rock-salt gallium(III) nitride [Fm$\bar{3}$m, No. 225] by DFT-r2SCAN → volume 9 Å³/atom [experiment: GaN (P63mc): volume = 11.52 Å³/atom (diffraction)]
ordered Ge$_{0.5}$Si$_{0.5}$O$_2$ [Cmmm, No. 65] by rigid-ion Morse (force field) → volume 9 Å³/atom
Nb3 P1 [I$\bar{4}$2m, No. 121] by PET-OMat-S (machine-learned potential) → volume 17 Å³/atom
2H-WTe2 [P63/mmc] by rev-vdW-DF2 → volume 25 Å³/atom
As5 Ga1 In5 N1 [Cm, No. 8], under uniaxial strain of +0.75% in the [001] direction by DFT (LDA) → volume 24 Å³/atom
Ag3 Ti1 [Pm$\bar{3}$m, No. 221] by TPSS → volume 17 Å³/atom
C3 N1 Zr4 [Pm$\bar{3}$m, No. 221] by DFT-PBEsol → volume 13 Å³/atom
Sb2Te3 [R-3m], +0.75% uniaxial strain along [11-20] by DFT (LDA) → volume 31 Å³/atom [experiment: unstrained Sb2Te3 (R-3m): volume = 31.24 Å³/atom (diffraction)]
hexagonal dilithium peroxide, under uniaxial strain of +1% in the [11$\bar{2}$0] direction by DFT-PBEsol → volume 8 Å³/atom [experiment: unstrained LiO (P63/mmc): volume = 8.37 Å³/atom (diffraction)]
ordered Ge$_{0.5}$Si$_{2.5}$N$_4$ [I$\bar{4}$, No. 82], biaxially strained by -2% in the (110) plane by GFN1-xTB (tight binding) → volume 10 Å³/atom
Br3 Cl3 K2 Ru1 [R3m, No. 160], biaxially strained by +2% in the (0001) plane by PET-OMat-S (machine-learned potential) → volume 31 Å³/atom
IrMnCoSi [F-43m] by vdW-DF-cx → volume 12 Å³/atom
In2Ga2AsP3 [Imm2], at 0.5 GPa by DFT-r2SCAN → volume 21 Å³/atom
magnesium metatitanate [C2/m, No. 12], biaxially strained by +2% in the (001) plane by DFT-PBEsol → volume 11 Å³/atom [experiment: unstrained MgTiO3 (R-3): volume = 10.25 Å³/atom (diffraction)]
ordered Hf$_{0.5}$Zr$_{0.5}$ [P$\bar{3}$m1, No. 164] by DFT-PBE → volume 23 Å³/atom
SnGeS2 [Pm] by rVV10 → volume 24 Å³/atom
CsCl-type caesium auride [Pm$\bar{3}$m, No. 221], under uniaxial strain of -1.2% in the [001] direction by SevenNet-l3i5+D3(BJ) (machine-learned potential) → volume 38 Å³/atom [experiment: unstrained CsAu (Pm-3m): volume = 38.71 Å³/atom (diffraction)]
Ba1 Br1 N1 Sr1 [R3m, No. 160] by WC → volume 26 Å³/atom
monoclinic Y2O3 [C2/m] by SevenNet-0 (machine-learned potential) → volume 14 Å³/atom [experiment: Y2O3 (Ia-3): volume = 14.87 Å³/atom (diffraction)]
Hf5 Si3 [P6$_3$/mcm, No. 193] by DFT-PBE → volume 19 Å³/atom
Ta3Hf3C2N [P3] by DFT-PBEsol → volume 14 Å³/atom
PdNi9Al2 [P4/mmm], -3% biaxial strain in the (001) plane by DFT-PBE → volume 11 Å³/atom
β-trisilicon tetranitride, initialized in the P63 phase by DFT (LDA) → volume 10 Å³/atom [experiment: volume = 10.39 Å³/atom (200 K, diffraction)]
Al1 As2 Ga2 P1 [P3m1, No. 156], under uniaxial strain of +1.2% in the [0001] direction by DFT-PBE → volume 23 Å³/atom